PdNb2S6, atomically thin sheet | PBEsol | work function φ: 5.67 eV
InPb4Te5(100) surface (space group I4/mmm), slab thickness = 4.5 Å | PBEsol | avg. NN distance rNN: 2.995 Å | slab thickness between the outermost nuclei: 4.067 Å | minimum distance between any two atoms: 2.917 Å
TiSnPtSe6 (space group Cm), atomically thin sheet, number of layers: 2 | PBE+D3(BJ) | electron affinity (EA): 4.86 eV
rock-salt BaTe (space group Fm-3m) | HSE06 | calculated band gap: 2.21 eV
Pb2SeS (space group P4/mmm) | PBE | cell volume per atom: 28.7 Å^3/atom
iridium | PBE | a-axis lattice constant: 3.873 Å; vs measured: a = 3.84 Å (fcc, 298 K)
ruthenia (space group P4_2/mnm), Bi dopant on a Ru site (Bi(Ru)), doped with 25% bismuth | r2SCAN | a-axis lattice constant: 4.630 Å | c-axis lattice parameter: 3.216 Å | per-atom volume change ΔV/V0: 10.21 %
LaLu5ScAlO12 (space group Cm) | MACE-MPA-0+D3(BJ) (machine-learned potential) | cell volume per atom: 13.0 Å^3/atom
2H-niobium(IV) selenide, atomically thin sheet, number of layers: 3 | LDA (VWN) | average DOS within approximately ±0.2 eV of the Fermi level: 0.922 states/eV per atom
anatase IrO2 (space group I41/amd), (001) surface, 12.1 Å film | PBEsol | avg. NN distance rNN: 1.969 Å | slab thickness between the outermost nuclei: 10.09 Å | minimum distance between any two atoms: 1.956 Å
In2GaAs2Sb(11-20) surface (space group P3m1), slab thickness = 6.6 Å | PBE | calculated band gap: 0.48 eV
FeMoPSb (space group Pm) | r2SCAN | average DOS within approximately ±0.4 eV of the Fermi level: 0.642 states/eV per atom | spin polarization near EF: -10.63 % | maximum site-projected spin moment: 1.931 μ_B
MgCdZn2O4 (space group P3m1), neutral H interstitial, 32-atom cell | LDA | largest atomic shift in the host crystal: 0.433 Å
W3Te5S (space group Cm) | rev-vdW-DF2 | cell volume per atom: 24.5 Å^3/atom
copper(111) surface, slab thickness = 6.2 Å | PBEsol | surface formation energy: 1.64 J/m^2; vs measured: Cu (Fm-3m): mean surface energy 1.72 J/m² (solid at melting point)
β-gallium mononitride(110) surface, slab thickness = 6.4 Å | MS2 | E_vac − E_VBM: 5.94 eV; vs measured: GaN (P63mc): ionisation energy 7.5 eV (p-type; sum of electron affinity and band gap)
tungsten(IV) sulfide (space group P6_3/mmc) | LAK (remark: doubtful: it includes the strain energy of another functional's geometry) | heat of formation: -0.84 eV/atom; vs measured: formation enthalpy -259.4 kJ/mol (thermochemical tables)
Si2SnGeO8 (space group Cmm2), neutral missing Si atom (V(Si)) (site 1 of 2), vs. pure elements, 24 atoms/cell | r2SCAN | E_f: 14.55 eV
Ni2GeSi (space group Pmc21), (010) surface, 11.3 Å film | PBE (remark: doubtful: it includes the strain energy of another functional's geometry) | surface formation energy: 2.03 J/m^2
InGaPSb(11-20) surface (space group P3m1), slab thickness = 6.3 Å | LDA | E_vac − E_VBM: 5.24 eV
In5Al3P2Sb6 (space group Pm), Si substituting for P (next to 3 Al and 1 In), 1 in 4 | PBE (remark: doubtful: it includes the strain energy of another functional's geometry) | ΔE_sub: 1.24 eV
InGaAl2O6 (space group Cm), neutral missing Al atom (V(Al)) (4-fold site), supercell of 30 atoms | PBEsol | net spin magnetization integrated over the cell: 3 μ_B | maximum site-projected spin moment: 0.464 μ_B
BeZn2S3 (space group P3m1), In dopant on a Zn site (In(Zn)) (site 2 of 2), doped with 25% indium | r2SCAN (remark: doubtful: the moment doesn't fit the electron count, so bands are partly filled on this k-mesh) | net spin magnetization integrated over the cell: 0.819 μ_B | maximum site-projected spin moment: 0.191 μ_B
GeSSe (space group P3m1), sheet, 2 layers | PBE+D3(BJ) (remark: doubtful) | work function φ: 5.48 eV
NiPt(11-20) surface (space group P-6m2), slab thickness = 8.2 Å | MACE-MPA-0 (machine-learned potential) | surface formation energy: 1.90 J/m^2
CsRbSn4Cl5Br5 (space group P1) | PBEsol | bulk modulus K: 18 GPa
Sn3Se2Te (space group Immm), (100) surface, 4.4 Å film | PBE | electron affinity (EA): 3.70 eV
LaLuN2 (space group P4/mmm) | LDA | cell volume per atom: 15.4 Å^3/atom
AlB2-type titanium diboride (space group P6/mmm), neutral N interstitial (N(i)), supercell of 24 atoms | RPBE | average DOS within approximately ±0.4 eV of the Fermi level: 0.203 states/eV per atom
Cd2ZnSeTe2 (space group Imm2), (010) surface, 10.9 Å film | r2SCAN | surface formation energy: 0.31 J/m^2
InAlAsSb (space group P3m1), neutral In vacancy, 36-atom cell, from the pure elements | PBE (remark: doubtful: it includes the strain energy of another functional's geometry) | E_f: 2.55 eV
cobalt monoarsenide(010) surface (space group Pnma), slab thickness = 6.9 Å | r2SCAN (remark: doubtful: it includes the strain energy of another functional's geometry) | surface formation energy: 1.42 J/m^2